DFT results

1. tetragonal zircon BiVO4 in I41/amd: GW (G0W0@PBE) calculated widest band gap in the vicinity of the Fermi level 4.347 eV, calculated HOMO-LUMO energy gap ΔE$_{HL}$ 4.347 eV
2. tetradymite-type Sb$_2$SeTe$_2$ in R$\bar{3}$m, no. 166, Y replacing Sb, 1 of 14 replaced: HSE06+D3 (remark: doubtful) calculated widest band gap in the vicinity of the Fermi level 0.753 eV, calculated HOMO-LUMO energy gap ΔE$_{HL}$ 0.753 eV [measured: undoped Sb2SeTe2 (R-3m): band gap 0.34 eV (296 K, optical transmission)]
3. TaInBaO$_5$ in C2/c, no. 15, neutral Ba vacancy, simulation box of 32 atoms: MS0 calculated widest band gap in the vicinity of the Fermi level 2.083 eV, calculated HOMO-LUMO energy gap ΔE$_{HL}$ 1.369 eV
4. In7P3As4 in R3: hybrid DFT (HSE06) calculated widest band gap in the vicinity of the Fermi level 0.786 eV, calculated HOMO-LUMO energy gap ΔE$_{HL}$ 0.786 eV
5. ordered In$_{0.6}$Ga$_{0.4}$P in C2, no. 5: hybrid DFT (HSE06) calculated widest band gap in the vicinity of the Fermi level 1.819 eV, calculated HOMO-LUMO energy gap ΔE$_{HL}$ 1.819 eV
6. Al$_2$In$_2$ScN$_5$ in Cm, no. 8: hybrid DFT (HSE06) calculated widest band gap in the vicinity of the Fermi level 3.160 eV, calculated HOMO-LUMO energy gap ΔE$_{HL}$ 3.160 eV
7. RhLi$_2$O$_2$F in P$\bar{3}$m1, no. 164, neutral Rh vacancy, simulation box of 54 atoms: DFT (r2SCAN) calculated widest band gap in the vicinity of the Fermi level 1.526 eV, calculated HOMO-LUMO energy gap ΔE$_{HL}$ 0.538 eV
8. 6H-SiC in P6$_3$mc, no. 186: DFT (LDA) calculated widest band gap in the vicinity of the Fermi level 1.978 eV, calculated HOMO-LUMO energy gap ΔE$_{HL}$ 1.978 eV [measured: band gap 2.86 eV (α (mainly 6H), 298 K)]